First-principles data

The (11-20) surface of LiMoC$_{2}$ (R-3m, No. 166) (9.2 Å film) was studied in DFT (r2SCAN), where its surface energy equals 1.04 J m⁻².

PtNiCuAl$_{3}$ (P4mm, No. 99) was studied in DFT (PBEsol), where its E$_{form}$ equals -0.61 eV/atom.

GeScSbS$_{4}$ (F222, No. 22) was studied in HSEsol, where its calculated E$_{g}$ equals 0.31 eV.

A neutral Ga vacancy (site 1 of 4) in Ga4B2P5Sb (P3m1) (36-atom cell, from the pure elements) was studied in rev-vdW-DF2 (remark: doubtful: it includes the strain energy of another functional's geometry), where its defect formation enthalpy ΔH$_{f}$ equals 1.72 eV.

Within hybrid DFT (HSE06), the (110) surface of GeSe$_{2}$ (I-42d, No. 122) (10.7 Å film) is found to have a calculated E$_{g}$ of 2.34 eV. Experimentally, bulk GeSe2 (amorphous) has an optical gap of 2.25 eV.

Within DFT (PBEsol), wolframite-type ZnWO$_{4}$ is found to have an a-axis lattice constant of 4.671 Å, a b of 5.718 Å and a c lattice constant of 4.927 Å. Measurements on ZnWO4 (P2/c) find a = 4.699, b = 5.729, c = 4.937 Å (single crystal, 293 K, single-crystal X-ray diffraction, on the paper's own axes).

theta-Al$_{2}$O$_{3}$ was studied in PBE0@PBE, where its calculated lowest direct bandgap equals 7.279 eV. In the lab, Al2O3 (α, R-3c) shows a band gap of 8.8 eV (300 K).

Within PBE+U, HfNbZrTiO$_{8}$ (Pm, No. 6) (remark: doubtful: it includes the strain energy of another functional's geometry) is found to have an energy of mixing ΔE$_{mix}$ (reference states: Hf$_{2}$ZrTiO$_{8}$ and Nb$_{2}$ZrTiO$_{8}$, both in space group Pm) of -39.07 meV atom⁻¹.

The (010) surface of NbW$_{2}$Mo$_{2}$ (Fmm2, No. 42) (6.7 Å film) was studied in DFT (PBEsol), where its work function φ equals 4.82 eV.

Within DFT (PBEsol), the (11-20) surface of HfTaNbC$_{3}$ (P3m1, No. 156) (8.0 Å film) is found to have a surface energy of 3.64 J m⁻².

SnGeSi$_{4}$N$_{8}$ (Pm, No. 6) was studied in DFT (PBEsol), where its bulk modulus B$_{0}$ equals 190 GPa.

A neutral O vacancy (next to 2 Ti) in BaTiO3 (Pm) (30-atom cell) was studied in DFT (PBE), where its net spin magnetic moment per cell equals 0.000 μB and its largest atomic spin magnetic moment equals 0.000 μB.

The (010) surface of Mg$_{4}$Se$_{3}$Te (Cm, No. 8) (6.5 Å film) was studied in DFT (PBEsol), where its average nearest-neighbor distance ⟨d$_{NN}$⟩ equals 2.548 Å, its geometric slab thickness excluding atomic radii equals 4.958 Å and its shortest interatomic distance equals 2.491 Å.

The (110) surface of Sc$_{3}$InN$_{4}$ (P4/mmm, No. 123) (4.6 Å film) was studied in DFT (PBE), where its electron affinity (EA) equals 2.84 eV.

Within DFT (PBE), RuIr (P4/mmm) is found to have an average DOS within approximately ±0.2 eV of the Fermi level of 0.938 states/eV per atom and an average Fermi velocity of 6.667 10⁵ m/s.

A Hf$_{\mathrm{Zr}}$ center in Ba$_{2}$ZrTiO$_{6}$ (Fm-3m, No. 225) (1 in 4) was studied in MACE-MPA-0 (machine-learned potential), where its substitutional energy equals -0.68 eV.

Within DFT (LDA), Ag2TaNbO6 (R-3) (remark: doubtful: it includes the strain energy of another functional's geometry) is found to have an E$_{form}$ of -2.27 eV/atom.

A (110)-oriented slab of Co$_{2}$Pd (about 7 Å thick ({100} on the underlying cubic axes)) was studied in DFT (PBEsol), where its magnetization M equals 1.32 Bohr magnetons per atom.

Within PBEsol+D3(BJ)-ATM, the (11-20) surface of Ge$_{3}$Si (R3m, No. 160) (9.8 Å film, hydrogen-capped) is found to have a VBM depth below vacuum of 4.34 eV.

Within HSE06@PBE, the (010) surface of HfSiO$_{4}$ (Cmmm, No. 65) (6.5 Å film) is found to have a calculated E$_{g}$ of 4.08 eV. When bulk HfSiO4 (amorphous) is measured, the band gap is 6.0 eV.

Within PET-MAD-S 1.6 (machine-learned potential), the (110) surface of zinc-blende InP (F-43m) (12.6 Å film) is found to have a surface energy of 0.72 J m⁻². In experiments on it, the surface energy is 0.86 J/m² (single crystal, (110) face, indentation bend fracture).

Within DFT (PBEsol), a (0001)-oriented slab of MgCd$_{3}$ (about 10 Å thick, with Na for the outermost Mg) is found to have an average nearest-neighbor distance ⟨d$_{NN}$⟩ of 3.053 Å, an out-of-plane distance between the outermost atoms of 9.271 Å and a d$_{NN}$ between a substituted site and the rest of the film of 3.196 Å.

Ga3AlO6 (R3) was studied in DFT (PBE), where its average volume per atom equals 9.7 Å^3/atom.

Within DFT (r2SCAN), a B$_{\mathrm{Si}}$ center (next to 1 Ge and 3 Si) in SnGeSi (P3m1, No. 156) (25% B) is found to have an a-axis lattice constant of 4.050 Å, a c lattice constant of 10.24 Å, a mean dopant–neighbour distance over the 4 closest atoms of 2.298 Å and a lattice volume change on a per-atom basis of -5.552 %.

Within DFT (PBEsol), ScAlSi$_{2}$O$_{7}$ (C2, No. 5) (remark: doubtful) is found to have a harmonic mean of the directional hole effective masses of 2.759 m0.

Within LAK, a Se$_{\mathrm{N}}$ center (next to 3 Hf and 3 Ti) in HfTi$_{2}$N$_{3}$ (P-3m1, No. 164) (1 in 12) (remark: doubtful: it includes the strain energy of another functional's geometry) is found to have a substitutional energy of 5.46 eV.

Within DFT (r2SCAN), the (11-20) surface of Al$_{2}$PSb (R3m, No. 160) (16.6 Å film) is found to have an electron affinity (EA) of 4.20 eV.

A Ti$_{\mathrm{Sc}}$ center in ScZnAlO$_{4}$ (R3m, No. 160) (1 in 4) was studied in DFT (LDA) (remark: doubtful), where its substitutional energy equals 2.23 eV.

Within DFT (LDA), the (0001) surface of lonsdaleite (C) (10.4 Å film, hydrogen-capped) (remark: doubtful: it includes the strain energy of another functional's geometry) is found to have a surface energy referenced to the bulk and molecular H$_{2}$ of -1.125 J m⁻².

Within DFT (PBE), the (10-10) surface of HfNbC2 (R-3m) (4.6 Å film) is found to have an average DOS within approximately ±0.2 eV of the Fermi level of 0.570 states/eV per atom.

Within DFT (r2SCAN), a 2D sheet of GaSe is found to have an a-axis lattice constant of 3.768 Å and an out-of-plane distance between the outermost atoms of 4.754 Å.

Within PBE+D3(BJ), a neutral Sb$_{\mathrm{Te}}$ center (next to 3 Bi) in BiSbTe$_{3}$ (R3m, No. 160) (35-atom cell) is found to have a mean outward NN displacement Δr around the defect of -0.125 Å and a largest atomic shift in the host crystal of 0.139 Å.